Computed values

When unstrained GeSe2 (P21/c) is measured, the band gap is 2.5 eV (crystalline). Within PBEsol, GeSe2 (space group Fdd2) (shear strain of +5.4% between the [100] and [010] directions) is found to have a calculated Eg^dir of 1.385 eV.

Within TASK, MoO2 (space group R3m) is found to have a calculated Eg^dir of 1.681 eV.

Within r2SCAN+SOC, Ta3VCo2 (space group Fmm2) is found to have a density of states within about 0.2 eV of the Fermi energy of 0.891 states/eV per atom.

In4Co2Y3 (space group P-6) was studied in PET-OMat-S (machine-learned potential) (remark: without LO-TO splitting), where its highest-frequency Γ mode without LO–TO splitting equals 175 cm⁻¹.

Within LDA, InSeBr (space group P3m1) is found to have an atomic volume of 26.2 Å^3/atom.

C14H14PtO16 (space group P-1) was studied in HSE06, where its calculated Eg^dir equals 2.982 eV.

Nb2MoReSe8 (space group P3m1) (-3% biaxial strain in the (0001) plane) was studied in vdW-DF3-opt2, where its density of states within about 0.4 eV of the Fermi energy equals 0.588 states/eV per atom.

orthorhombic GeS (space group Pnma) (shear strain of +5.4% between the [100] and [010] directions) was studied in r2SCAN+rVV10 (remark: doubtful), where its electron band mass equals 0.29 m_0.

PtCo2 (space group C2/m) (non-spin-polarized) was studied in PBEsol, where its atomic volume equals 11.7 Å^3/atom.

double perovskite YbNaCs2Cl6 ((001) in-plane biaxial strain of +2.4%, no out-of-plane cell relaxation) was studied in r2SCAN, where its electron band mass equals 1.35 m_0.

When C14H4S12 (P-1) at ambient pressure is measured, the volume is 15.67 Å³/atom (292 K, diffraction). C14H4S12 (space group P-1) (at p = 6 GPa) was studied in HSE06+D3, where its atomic volume equals 12.3 Å^3/atom.

Within vdW-DF3-opt2, WSr2O4 (space group I4/mmm) (+1% biaxial strain parallel to (100)) is found to have a density of states within about 0.2 eV of the Fermi energy of 0.325 states/eV per atom, an energy relative to the unstrained structure of 1.658 meV per atom and a mean in-plane stress σ∥ (positive = tensile) of 2.173 GPa.

Within TPSSh, Ta2MgS4 (space group Imm2) (at p = 12 GPa) is found to have a calculated energy band gap of 0.61 eV.

SnGe5Se5Te (space group P3m1) was studied in PET-MAD-S 1.6 (machine-learned potential), where its K0 equals 30 GPa.

TbTe (space group Fm-3m) was studied in LDA (VWN), where its density of states within about 0.2 eV of the Fermi energy equals 7.674 states/eV per atom, its average vF equals 0.449 10⁵ m/s, its spin polarisation of the electronic states near the Fermi level equals -94.77 % and its largest local magnetic moment (spin contribution) equals 5.598 Bohr magnetons.

Bi2Cu3K2Rb (space group R-3m) was studied in PET-MAD-S 1.6 (machine-learned potential), where its atomic volume equals 30.1 Å^3/atom.